## lonsdaleite silicon, (11-20) surface plane, 7.7 Å film, hydrogen-capped
PBE0@PBE results
calculated band gap: 2.99 eV
lab value: bulk Si (4-layer polytype, P63/mmc): band gap = 1.2 eV (optical transmission)

## Fe3Co10Ni intermetallic in P3m1, no. 156
MEAM (force field) results
G_VRH: 81.33 GPa
Young's modulus (Voigt–Reuss–Hill average): 215.3 GPa
single-crystal elastic constant C11: 309.9 GPa
single-crystal elastic constant C12: 150.0 GPa
single-crystal elastic constant C13: 136.6 GPa
single-crystal elastic constant C33: 364.2 GPa

## AgGaTe2 in I-42d
LDA results
incompressibility: 55 GPa
lab value: bulk modulus = 41.2 GPa (by x-ray diffraction under pressure, on a powder)

## NbWMo2S8 (niobium tungsten molybdenum sulfide) in P1, no. 1, neutral antisite niobium on the molybdenum sublattice (Nb_Mo) (site 1 of 2), 24-atom cell
PBE+D3(BJ) results
remark: doubtful
average DOS within approximately ±0.4 eV of the Fermi level: 0.303 states/eV per atom

## niobium disulfide, neutral missing niobium atom (V_Nb) in a sheet, 36-atom cell
r²SCAN results
average DOS within approximately ±0.4 eV of the Fermi level: 0.562 states/eV per atom

## RbAlGeO4 in P63, no. 173
rSCAN results
remark: doubtful: it includes the strain energy of another functional's geometry
formation energy: -2.44 eV per atom

## MgZn2O3 (magnesium zinc oxide) in P3m1, no. 156
PBE+D3(BJ) results
remark: doubtful: it includes the strain energy of another functional's geometry
formation energy: -1.82 eV per atom

## TiTaS2 (titanium tantalum sulfide) in Imm2, no. 44, (100) surface plane, 4.9 Å film
PBE results
average DOS within approximately ±0.2 eV of the Fermi level: 0.536 states/eV per atom